DFT results

compound, space group, case, theory, remark, result, measured
SSeW, P-6m2, -, PBE+D3(BJ), -, formation energy -0.75 eV/atom, -
O8Si3Ti, Immm, -, DFT (PBE), -, lowest optical phonon at the zone centre (negative if imaginary) 105.4 cm⁻¹; mean electronic relative permittivity 4.585, -
AsSiZr2, Pmn21, -, PET-MAD-S 1.6 (machine-learned potential), -, lowest optical phonon at the zone centre (negative if imaginary) 71.98 cm⁻¹, -
EuBaHfTiO6, F-43m, -, MACE-MPA-0 (machine-learned potential), -, formation energy -3.37 eV/atom, -
HgMgNaNd, F-43m, -2% uniaxial strain parallel to [001], DFT (PBE), not the ground state, density of states within about 0.2 eV of the Fermi level 4.734 states/eV per atom; mean Fermi velocity 0.639 10⁵ m/s; spin polarisation near the Fermi level 79.35 %; largest spin moment on one atom 3.479 μB, -
Hf3Se8Sn, P-4, -, DFT (PBEsol), -, mean electron effective mass 0.58 m_e, -
AsGa, P63/mmc, -, DFT (PBEsol), -, volume 19.0 Å³/atom, AsGa (F-43m): volume 22.59 Å³/atom (diffraction)
Re2SeTe7W2, Pm, -, optB88-vdW, -, density of states within about 0.4 eV of the Fermi level 0.462 states/eV per atom, -
MoW, Cmmm, "(010) biaxial strain, ε∥ = +4.5%, ε⊥ = 0", DFT (PBE), -, "density of states within about 0.2 eV of the Fermi level 0.572 states/eV per atom; mean Fermi velocity 7.139 10⁵ m/s; energy relative to the unstrained cell 112.0 meV/atom; mean in-plane stress, positive in tension 23.26 GPa", -
CdMgC2S6, R-3, +1% biaxial strain in the (0001) plane, DFT (PBE), -, volume 19.9 Å³/atom, -
GeSi, Pmma, +1.8% [010]/[100] shear strain, DFT (PBE), -, lowest optical phonon at the zone centre (negative if imaginary) 99.19 cm⁻¹, -
CdZnSeTe, Pmm2, -2% biaxial strain in the (001) plane, Stillinger-Weber (force field), without LO-TO splitting, highest zone-center phonon frequency 310 cm-1, -
CO4Sn, R-3m, -, DFT (PBEsol), -, mean electron effective mass 0.53 m_e, -
VO2, I41/amd, -, DFT (PBE), -, density of states within about 0.4 eV of the Fermi level 0.632 states/eV per atom; spin polarisation near the Fermi level 96.14 %; largest spin moment on one atom 0.871 μB; energy relative to the I4/mmm structure 41.54 meV/atom, -
AlAs3GaIn, P3m1, constrained to the InGaAlP3 lattice, DFT (PBEsol), without LO-TO splitting, highest zone-center phonon frequency 406 cm-1, -
Fe2PtNi, P2/m, -, DFT (PBEsol), -, density 12.43 g/cm³; mean distance to the nearest neighbour 2.560 Å; lattice constant a 4.399 Å; lattice constant b 2.621 Å; lattice constant c 4.461 Å; β of the conventional cell 108.4 °, -
C2NbTa, Cm, -, DFT (PBE), -, formation energy -0.64 eV/atom, -
BH8O7Rb, P-1, -, MACE-MPA-0+D3(BJ) (machine-learned potential), -, volume 10.2 Å³/atom, -
ScGa3O6, Cm, "+3% biaxial strain in the (001) plane, other dimensions held", mBJ, doubtful, hole mass (harmonic mean over directions) 1.696 m_e, -
Ga3InTe4, P3m1, +0.75% uniaxial strain parallel to [1-100], rVV10, -, lattice constant a 4.260 Å; lattice constant c 16.87 Å; density 5.249 g/cm³; mean distance to the nearest neighbour 2.674 Å; shortest distance from In to its first shell of neighbours 2.659 Å; longest distance from In to its first shell of neighbours 2.867 Å, -
HfNiSi4, Amm2, pressure: 4 GPa, DFT (PBE), -, density of states within about 0.2 eV of the Fermi level 0.543 states/eV per atom, -
Ba4InNbO8, C2/m, -, SCAN, -, calculated smallest direct gap 3.259 eV, -
Ni3O2F4, Pmn21, -, RPBE, not the ground state; doubtful: it includes the strain energy of another functional's geometry, formation energy -1.26 eV/atom, -
S4TiZr, P-3m1, -, PBE+D3(BJ), doubtful: the gap is so narrow that the bands may be crossed or inverted, calculated band gap 0.03 eV, -
LaLuO3, P3m1, -, PBE+D3(BJ), -, lowest optical phonon at the zone centre (negative if imaginary) 100.8 cm⁻¹, -
CuNb, P4/mmm, -, DFT (PBE), -, density 8.621 g/cm³; mean distance to the nearest neighbour 2.760 Å; lattice constant a 2.760 Å; lattice constant c 3.955 Å; mean distance from the Nb site to its 12 nearest neighbours 2.772 Å, -
CPbSnTi, Pmm2, pressure: 1 GPa, DFT-LDA, -, calculated band gap 0.00 eV, -
Cr3HfN4, Pm-3m, -, DFT (PBEsol), not the ground state, volume 9.5 Å³/atom, -
Ge2O6Sn, C2, under biaxial strain of +2% in the (010) plane, TPSS, -, volume 16.2 Å³/atom, -
rock-salt BaTe, Fm-3m, -, r2SCAN meta-GGA, -, shear modulus (Hill average) 17.98 GPa; Young's modulus (Hill average) 45.13 GPa; elastic constant C11 72.82 GPa; elastic constant C12 9.59 GPa; elastic constant C44 12.10 GPa, -
GeO8Si2Sn, Imm2, -, HSE06 hybrid DFT, -, calculated band gap 4.55 eV, -
Ca2Mn2N, P4/mmm, under biaxial strain of -0.5% in the (001) plane, DFT (PBE), -, volume 19.0 Å³/atom, -